Simulation summary

LaNdO3 [P3m1], +1% biaxial strain in the (0001) plane by PBE => out-of-plane strain normal to (0001) -1.138 %
tetragonal Al$_2$SbAs [No. 115], on the lattice of Ga2SbAs by PBEsol => B$_0$ 66 GPa
ordered Ba$_{0.5}$Sr$_{0.5}$HfO$_3$ [R3m] by MACE-MPA-0 (machine-learned potential) (remark: doubtful; without LO-TO splitting) => highest Γ-point phonon frequency 794 1/cm
hexagonal TiCrAlC [No. 186] by LDA => density of states within about 0.2 eV of the Fermi energy 0.575 states/eV per atom
orthorhombic Na$_4$TiP$_2$O$_9$ [No. 67], -1% uniaxial strain along [001] by PBEsol => softest optical mode frequency at q = 0 (negative if unstable) -109.2 1/cm
orthorhombic SiGe [No. 51], +2.4% biaxial strain in the (100) plane, other dimensions held by GFN1-xTB (tight binding) (remark: without LO-TO splitting) => highest Γ-point phonon frequency 398 1/cm; vs experiment: Si0.5Ge0.5 (diamond-type random alloy, Fd-3m): highest zone-centre phonon 490 cm⁻¹ (film, 300 K, Raman scattering)
monoclinic GeSi$_7$ [No. 6] by PET-OMAD-S (machine-learned potential) => G$_H$ 48.04 GPa, Young's modulus E in the Hill approximation 120.9 GPa, ν (Hill average) 0.258, estimated Vickers hardness (empirical correlation) 7.254 GPa, longitudinal sound velocity v$_l$ (polycrystalline) 7.319 km s⁻¹, transverse wave speed c$_T$ in a polycrystalline solid 4.179 km s⁻¹
tetragonal Ta$_3$NbRu$_4$ [No. 139], at 16 GPa by PBE => density of states within about 0.2 eV of the Fermi energy 0.843 states/eV per atom
orthorhombic Fe$_2$CoNi [No. 47] by PBEsol => density of states within about 0.2 eV of the Fermi energy 1.453 states/eV per atom, mean magnitude of the group velocity on the Fermi surface 2.276 10⁵ m/s, near-E$_F$ spin polarization 28.54 %, highest spin moment of any atom 2.003 μB
trigonal ScLuO$_3$ [No. 156] by B3LYP => theoretical bandgap energy 5.7 eV
Ba2ZrSnO6 [P4/mmm] by PBE (remark: without LO-TO splitting) => highest Γ-point phonon frequency 711 1/cm
trigonal Mg$_3$SSe$_2$ [No. 156], -1.5% uniaxial strain along [11-20] by PBE => mean lateral strain ε$_{lat}$ 0.489 %
rhombohedral CaMgS$_2$ [No. 166] by PBE (remark: doubtful) => softest optical mode frequency at q = 0 (negative if unstable) 174.3 1/cm
MgZn4O5 [C2/m], -1.5% biaxial strain in the (001) plane by r²SCAN0 => theoretical bandgap energy 4.4 eV; vs experiment: Zn0.8Mg0.2O (alloy, wurtzite, P63mc): optical gap 3.75 eV (film, 300 K, nominal composition, Mg fraction 0.1725 by EDX, Tauc plot of absorption)
trigonal Ga$_2$BSb$_3$ [No. 156], at 1.5 GPa by MACE-MPA-0 (machine-learned potential) => volume 25 A^3/atom
TaWS4, sheet by PBE => density of states within about 0.2 eV of the Fermi energy 0.404 states/eV per atom
HfSn$_2$S$_4$Se$_2$, sheet, -2.4% biaxial strain in its plane by PBE (remark: doubtful) => conduction band minimum below the vacuum level 5.6 eV
monoclinic Zr$_2$TiMoS$_8$ [No. 10] by LDA => volume 19 A^3/atom
tetragonal FeCl$_2$ (ferrous chloride) [No. 136], -0.8% biaxial strain in the (001) plane by PBE (remark: not the ground state) => volume 21 A^3/atom; vs experiment: unstrained FeCl2 (R-3m): volume 21.91 Å³/atom (diffraction)
tetragonal Cd$_2$TeSe [No. 115], -3.6% biaxial strain in the (110) plane by r2SCAN => volume 31 A^3/atom
K2PtCl6-type rubidium hexachlorotitanate by PBE => density 2.654 g/cc, average nearest-neighbor distance 2.645 angstrom, unit-cell parameter a 10.26 angstrom, average distance from the Ti site to its 6 nearest neighbors 2.363 angstrom; vs experiment: density 2.92 g/cm³ (298 K), a = 9.94 Å (K2PtCl6 type (J1_1))
tetragonal Cs$_2$InYBrCl$_5$ [No. 107] by PET-OMat-S (machine-learned potential) (remark: without LO-TO splitting) => highest Γ-point phonon frequency 260 1/cm
HgP4 [P41212] by PET-OMat-S (machine-learned potential) => volume 22 A^3/atom
orthorhombic BaPbTi$_2$O$_6$ [No. 25] by SevenNet-0 (machine-learned potential) (remark: doubtful: it relaxed to a cell whose proportions differ from the given one's by over 8%) => volume 14 A^3/atom